## AsFCl2 (Cm), at 1 GPa
PET-MAD-S 1.6+D3(BJ) (machine-learned potential) results
remark: doubtful: it relaxed to a cell whose proportions differ from the given one's by over 8%
volume per atom: 24 A^3/atom

## BaSeP2O8 (C2/m, monoclinic)
MACE-MPA-0 (machine-learned potential) results
volume per atom: 15 A^3/atom

## Ir5Ni (Cmmm, orthorhombic)
SevenNet-l3i5 (machine-learned potential) results
volume per atom: 14 A^3/atom

## FeNi3Pt4 (I4/mmm, tetragonal)
SevenNet-l3i5 (machine-learned potential) results
volume per atom: 14 A^3/atom

## BiMoN3 (Ama2, orthorhombic), +1% [100] uniaxial strain
r²SCAN results
volume per atom: 16 A^3/atom

## Ta3VCrN5 (R3m, rhombohedral)
HISS results
volume per atom: 10 A^3/atom

## Mn4As3 (C2/m, monoclinic)
r²SCAN results
remark: not the ground state; doubtful
volume per atom: 17 A^3/atom

## Nb4Ta3Mo2 (P-3m1, trigonal), 4 GPa
GGA-PBEsol results
volume per atom: 17 A^3/atom

## GeSe2 (P-3m1)
vdW-DF3-opt1 results
volume per atom: 22 A^3/atom

## Fe2PdMn6 (C2/m, monoclinic)
GGA-PBEsol results
remark: not the ground state; doubtful
volume per atom: 11 A^3/atom

## ScSb (Pm-3m)
vdW-DF-cx results
volume per atom: 23 A^3/atom
lab value: ScSb (Fm-3m): volume 25.05 Å³/atom (diffraction)

## Zr4NbC4 (I4/m)
r²SCAN results
volume per atom: 14 A^3/atom

## InTe (Fm-3m)
GGA-PBEsol results
volume per atom: 29 A^3/atom
lab value: volume 29.22 Å³/atom (diffraction)

## Cs2PbCl5Br (I4mm, tetragonal)
HSE results
volume per atom: 35 A^3/atom

## Sr3SiO (Imma), -0.5% biaxial strain in the (100) plane
GGA-PBEsol results
volume per atom: 25 A^3/atom
lab value: unstrained Sr3SiO (Pnma): volume 25.54 Å³/atom (diffraction)

## BaPdF5 (Immm, orthorhombic)
GGA-PBEsol results
volume per atom: 19 A^3/atom

## In2CS (I-42d, tetragonal)
SevenNet-l3i5 (machine-learned potential) results
volume per atom: 21 A^3/atom

## MnIr3Al2 (P-3m1, trigonal)
LDA results
volume per atom: 13 A^3/atom

## TiIr (Pm-3m, cubic)
r²SCAN+rVV10 results
volume per atom: 15 A^3/atom
lab value: TiIr (P4/mmm): volume 14.74 Å³/atom (diffraction)

## Ca2CoAu3 (C2/m)
PET-OMat-S (machine-learned potential) results
volume per atom: 20 A^3/atom

## Fe2GaC (P-6m2, hexagonal), (10-10)-plane biaxial strain: -2%
GGA-PBEsol results
volume per atom: 10 A^3/atom

## Ni2InSn2 (P3m1, trigonal)
r²SCAN results
volume per atom: 18 A^3/atom

## MoSnPtTe6 (Cm, monoclinic)
GGA-PBEsol results
volume per atom: 27 A^3/atom

## CaYSe2 (R-3m)
vdW-DF2 results
volume per atom: 27 A^3/atom